Formula & Symmetry & Case & Theory & Remark & Result & measured \\
\hline
Mg5Rh4Ga2 & P-1 & (001) surface, 7.5 Å film & DFT-HSE06 & doubtful: it includes the strain energy of another functional's geometry & surface energy 1.63 J/m2 & - \\
Ti$_{2}$PdCu$_{2}$Zn$_{2}$ & No. 166 & - & DFT-HSE06 & doubtful: it includes the strain energy of another functional's geometry & energy of formation -0.23 eV/atom & - \\
NbRhNi2 & Pmmn & Pd substituting for Rh, 1 in 8 & DFT-r2SCAN & - & lattice constant a 4.257 Å; lattice constant b 5.265 Å; lattice constant c 4.614 Å; mean distance from the doped site to its 12 nearest neighbours 2.653 Å; change in volume per atom 0.283 % & - \\
delafossite LaCuO$_{2}$ & - & - & r²SCAN+D3(BJ)-ATM & - & computed widest gap near the Fermi level 2.743 eV; computed gap between filled and empty levels 2.743 eV & - \\
CaScHf$_{2}$N$_{4}$ & No. 74 & neutral Hf antisite on the Sc site, 32-atom supercell, referenced to the pure elements & DFT-HSE06 & doubtful: it includes the strain energy of another functional's geometry & defect formation energy 0.71 eV & - \\
W$_{3}$Cr$_{2}$ & No. 123 & (101) surface plane, thickness t = 11.9 Å & DFT-HSE06 & - & computed band gap 0.00 eV & - \\
RhPd5 & P4/mmm & (101) surface, 5.3 Å film & SevenNet-l3i5 (machine-learned potential) & - & surface energy 1.21 J/m2 & - \\
ZrNi$_{2}$Si$_{2}$ & No. 139 & - & DFT-r2SCAN & - & lattice constant a 3.751 Å; lattice constant c 9.639 Å; density 6.484 g/cm³; mean distance to the nearest neighbour 2.381 Å; shortest distance between two atoms 2.252 Å & a = 3.75, c = 9.68 Å (diffraction) \\